Simulation summary

formula, space group, system, method, remark, result, observed
C₆NbSc₃Ta₂, "C2/m, No. 12", -, r2SCAN meta-GGA, -, unit-cell edge length a 5.536 Å; cell length b 9.588 Å; c-axis lattice parameter 5.612 Å; density ρ 7.813 g/cm^3; average nearest-neighbour interatomic distance 2.246 Å; lattice angle β of the conventional cell 109.2 deg, -
Au₄RhSc₅, "P4/mmm, No. 123", -, r2SCAN meta-GGA, -, unit-cell edge length a 3.331 Å; c-axis lattice parameter 16.96 Å, -
V4CP2N, P-3m1, "O substituting for N, 1 in 4", r2SCAN meta-GGA, -, "unit-cell edge length a 3.043 Å; c-axis lattice parameter 10.98 Å; ⟨dNN⟩ (dopant site, 6-fold coordination) 2.250 Å; volume change per atom 0.361 %", -
Co₂MoSi₃Ti₃, "Amm2, No. 38", -, r2SCAN meta-GGA, -, unit-cell edge length a 3.449 Å; cell length b 10.76 Å; c-axis lattice parameter 6.539 Å, -
CoFeMn₂N₄, "I4̄, No. 82", "Cd substitutional on Co (CdCo), 1 in 4", r2SCAN meta-GGA, -, "unit-cell edge length a 4.275 Å; c-axis lattice parameter 8.469 Å; ⟨dNN⟩ (dopant site, 4-fold coordination) 2.151 Å; volume change per atom 3.196 %", -
C₃HfNTi₃, "R3m, No. 160", -, r2SCAN meta-GGA, -, unit-cell edge length a 3.113 Å; c-axis lattice parameter 30.28 Å, -
SrBiNO5, P1, -, HSE06 hybrid DFT, -, unit-cell edge length a 5.693 Å; cell length b 5.834 Å; c-axis lattice parameter 7.876 Å, -
CrFe₂V, "F4̄3m, No. 216", "Mo substitutional on Cr (Mo_Cr), 1 in 8", DFT (PBEsol), -, "unit-cell edge length a 5.656 Å; ⟨dNN⟩ (dopant site, 8-fold coordination) 2.494 Å; volume change per atom 1.281 %", -
CdCl₄K₂, "C2/m, No. 12", "Br substitutional on Cl (BrCl) (next to 2 Cd), 1 in 16", r2SCAN meta-GGA, -, "unit-cell edge length a 13.16 Å; cell length b 4.046 Å; c-axis lattice parameter 8.283 Å; ⟨dNN⟩ (dopant site, 2-fold coordination) 2.802 Å; volume change per atom 1.686 %", -
BaCaCuO3, P-1, "Rb substituting for Ba, 1 in 6", r2SCAN meta-GGA, -, "unit-cell edge length a 3.888 Å; cell length b 6.744 Å; c-axis lattice parameter 7.211 Å; ⟨dNN⟩ (dopant site, 7-fold coordination) 2.827 Å; volume change per atom -0.257 %", -
Co₃Mn₄, "R3̄, No. 148", "Mg substitutional on Mn (MgMn) (next to 6 Co and 2 Mn), 1 in 16", r2SCAN meta-GGA, -, "unit-cell edge length a 10.80 Å; c-axis lattice parameter 4.990 Å; ⟨dNN⟩ (dopant site, 8-fold coordination) 2.537 Å; volume change per atom 0.391 %", -
Co₂FeMn, "I4̄m2, No. 119", "Ni substitutional on Co (NiCo) (site 2 of 2), 10% Ni", DFT (PBEsol), doubtful, "unit-cell edge length a 3.472 Å; c-axis lattice parameter 6.966 Å; ⟨dNN⟩ (dopant site, 12-fold coordination) 2.470 Å; volume change per atom 0.207 %", -
BaSiO3, P212121, "V substituting for Si, 1 in 8", HSE06 hybrid DFT, -, "unit-cell edge length a 4.572 Å; cell length b 5.640 Å; c-axis lattice parameter 12.64 Å; ⟨dNN⟩ (dopant site, 4-fold coordination) 1.786 Å; volume change per atom 0.688 %", -
Cd3Zn3S4Te2, P3m1, "In substituting for Zn (site 3 of 3), 1 in 12", r2SCAN meta-GGA, -, "unit-cell edge length a 4.187 Å; c-axis lattice parameter 20.44 Å; ⟨dNN⟩ (dopant site, 4-fold coordination) 2.711 Å; volume change per atom 1.855 %", -
D019 WIr3, P63/mmc, -, r2SCAN meta-GGA, -, unit-cell edge length a 5.510 Å; c-axis lattice parameter 4.396 Å; density ρ 21.86 g/cm^3; average nearest-neighbour interatomic distance 2.712 Å; mean interatomic distance between tungsten and its 12 nearest neighbouring atoms 2.735 Å, "a = 5.496, c = 4.39 Å (diffraction)"
Zr3Ti3SiAs2, P31m, -, r2SCAN meta-GGA, -, unit-cell edge length a 6.962 Å; c-axis lattice parameter 3.776 Å, -